Task: estimate the DFT (PBE) result for Ba3InS4Cl [I4/mcm].
Answer: theoretical VBM–CBM gap 2.83 eV

Q: What does r2SCAN0 give for sodium magnesium fluoride [Pnma]?
A: The theoretical VBM–CBM gap is 10.87 eV.

Task: estimate the HISS result for V4Ba2Te3O18 [C2/c] (with r2SCAN cell and atomic positions).
Answer: theoretical VBM–CBM gap 4.74 eV

Q: What does optB88-vdW give for olivine-type Cd2GeO4 [Pnma]?
A: The theoretical VBM–CBM gap is 1.11 eV.
Experimentally, it has a band gap of 3.15 eV (powder, photoelectrolysis spectra).

Task: estimate the r2SCANh result for iridarsenite (iridium diarsenide) (with r2SCAN cell and atomic positions).
Answer: theoretical VBM–CBM gap 1.34 eV
In experiments on IrAs2 (P21/c), the optical gap is 1.0 eV (298 K, approximate).

Task: estimate the PBE0 result for Pb5(PO4)3Cl [P63/m].
Answer: theoretical VBM–CBM gap 5.35 eV

Q: What does HSE06 hybrid DFT give for CuLa3O2S3 [Pnma]?
A: The theoretical VBM–CBM gap is 1.86 eV.

Q: What does LAK give for potassium tetraborate [P-1]?
A: The theoretical VBM–CBM gap is 5.24 eV.

Q: What does r2SCAN0 give for Magnéli phase tetravanadium heptoxide (cell and ions relaxed in r2SCAN+U)?
A: The theoretical VBM–CBM gap is 2.79 eV.
Measurements on it find a band gap of 0.15 eV.

Task: estimate the HSEsol result for β-Ga2O3 [C2/m].
Answer: theoretical VBM–CBM gap 4.29 eV
When it is measured, the band gap is 4.9 eV (bulk).

Task: estimate the revTPSS result for neodymium scandate [Pnma] (remark: 4f levels left out).
Answer: theoretical VBM–CBM gap 4.52 eV
Experiment gives NdScO3 (Pnma) an optical gap of 5.52 eV (extrapolated as a direct edge, at an unstated temperature, by spectroscopic ellipsometry, on a film).

Q: What does G₀W₀@r2SCAN give for NaCl-type cesium fluoride (with r2SCAN cell and atomic positions)?
A: The theoretical VBM–CBM gap is 9.06 eV.
In experiments on it, the band gap is 9.9 eV.

Q: What does HLE17 give for Ag2MoI4O14 [C2/c] (on the r2SCAN structure)?
A: The theoretical VBM–CBM gap is 2.08 eV.

Task: estimate the r2SCAN0 result for red bronze Mo3KO9 [C2/m].
Answer: theoretical VBM–CBM gap 1.75 eV

Q: What does r2SCANh give for delta-Y2S3 [P21/m]?
A: The theoretical VBM–CBM gap is 2.45 eV.
In experiments on it, the band gap is 2.58 eV (monoclinic).

Q: What does G₀W₀@r2SCAN give for TlHgCl3 [Pnma] (on the r2SCAN+rVV10 structure)?
A: The theoretical VBM–CBM gap is 4.37 eV.
As measured, it has a band gap of 2.74 eV (single crystal, 292 K, optical absorption edge).

Task: estimate the LC-ωPBE result for KGaSnSe4 [I222] (on the r2SCAN+rVV10 structure).
Answer: theoretical VBM–CBM gap 7.37 eV
As measured, KGaSnSe4 (γ, cubic, Pa-3) has a band gap of 2.1 eV.

Q: What does an optimally tuned hybrid with spin-orbit coupling give for Ca2Ge [Pnma] (on the r2SCAN structure)?
A: The theoretical VBM–CBM gap is 0.71 eV.

Task: estimate the HSE06 hybrid DFT result for rutile CrO2 [P42/mnm] (on the r2SCAN+U structure).
Answer: theoretical VBM–CBM gap 0.00 eV

Task: estimate the HSE06 hybrid DFT result for diyttrium carbide electride [R-3m].
Answer: theoretical VBM–CBM gap 0.00 eV
In the lab, Y2C (R-3m) shows a band gap of 0 eV (metallic, no gap).

Task: estimate the PBE0 result for spinel Sc2ZnS4 (with r2SCAN cell and atomic positions).
Answer: theoretical VBM–CBM gap 2.24 eV
In experiments on Sc2ZnS4 (Fd-3m), the band gap is 2.07 eV (powder, diffuse reflectance).

Task: estimate the PBE0 result for β-GaS [P63/mmc] (on the r2SCAN+rVV10 structure).
Answer: theoretical VBM–CBM gap 3.02 eV
As measured, it has a band gap of 2.5 eV.

Task: estimate the HSEsol result for barium neodymium zinc oxide (BaNd2ZnO5) [I4/mcm] (remark: 4f levels left out).
Answer: theoretical VBM–CBM gap 4.43 eV

Q: What does evGW0 give for niobium pentaiodide [P-1] (after r2SCAN+rVV10 structural relaxation)?
A: The theoretical VBM–CBM gap is 1.73 eV.
In experiments on NbI5 (phase not stated), the band gap is 1.0 eV.

Task: estimate the HSE06+D3 result for rubidium copper vanadium sulfide (Rb2CuVS4) [Fddd].
Answer: theoretical VBM–CBM gap 2.37 eV

Task: estimate the HSE06 hybrid DFT result for antimonselite (antimony selenide) (after r2SCAN+rVV10 structural relaxation).
Answer: theoretical VBM–CBM gap 1.41 eV
When Sb2Se3 (Pnma) is measured, the band gap is 1.2 eV (orthorhombic, 0 K, approximate).

Q: What does revTPSS give for chalcopyrite copper indium telluride?
A: The theoretical VBM–CBM gap is 0.19 eV.
As measured, it has a band gap of 0.95 eV.

Q: What does HSE06+D3 give for rock-salt vanadium nitride [Fm-3m]?
A: The theoretical VBM–CBM gap is 1.24 eV.
As measured, it has a band gap of 0 eV (NaCl type, a metal, no gap).

Q: What does r2SCAN+rVV10 give for bismuth telluroiodide [P3m1]?
A: The theoretical VBM–CBM gap is 1.47 eV.
As measured, BiTeI (P3m1) has an optical gap of 0.46 eV (E parallel to c, possibly direct transition).

Task: estimate the optB88-vdW result for europium diselenide [I4/mcm].
Answer: theoretical VBM–CBM gap 0.00 eV

Q: What does CAM-B3LYP give for ilmenite sodium bismuthate [R-3] (with r2SCAN cell and atomic positions)?
A: The theoretical VBM–CBM gap is 5.37 eV.
In experiments on it, the band gap is 2.53 eV.

Q: What does r2SCAN0 give for europium magnesium antimonide (EuMg2Sb2) [P-3m1] (after r2SCAN+rVV10 structural relaxation)?
A: The theoretical VBM–CBM gap is 1.89 eV.